DFT results

URu2Si2 (I4/mmm) / PBE / volume 16 Å³/atom; vs experiment: volume 17.16 Å³/atom (diffraction)